DFT results

CsCl-type RhGa by r2SCAN, from the Fermi surface -> mean intraband plasma frequency 5.32 eV
CaCo3Si2 (Imma) by r2SCAN, from the Fermi surface -> mean intraband plasma frequency 2.29 eV
NiSi2 (nickel disilicide) (Fm-3m, No. 225) by r2SCAN, from the Fermi surface -> mean intraband plasma frequency 5.46 eV [measured: plasma energy 4.6 eV (Drude fit to optical constants)]
CoAl4 (Imma, No. 74) by r2SCAN, from the Fermi surface -> mean intraband plasma frequency 4.31 eV
ThFeAl4 (Pmma, No. 51) by r2SCAN, from the Fermi surface -> mean intraband plasma frequency 1.80 eV
CeCu4Al2 (I4/mmm, No. 139) by r2SCAN, from the Fermi surface -> mean intraband plasma frequency 2.98 eV
SmCoGe (Pnma, No. 62) by r2SCAN, from the Fermi surface -> mean intraband plasma frequency 1.57 eV
Ni3Pt4Ga (I4/mmm, No. 139) by r2SCAN, from the Fermi surface -> mean intraband plasma frequency 4.63 eV
SrNiAl4 (Pmma, No. 51) by r2SCAN, from the Fermi surface -> mean intraband plasma frequency 3.29 eV
MnCo4Ge6 (I-42m, No. 121) by r2SCAN, from the Fermi surface -> mean intraband plasma frequency 2.80 eV
LaCuAl3 (I4mm, No. 107) by r2SCAN, from the Fermi surface -> mean intraband plasma frequency 4.31 eV
MnIr8 (I4/mmm, No. 139) by r2SCAN, from the Fermi surface -> mean intraband plasma frequency 5.70 eV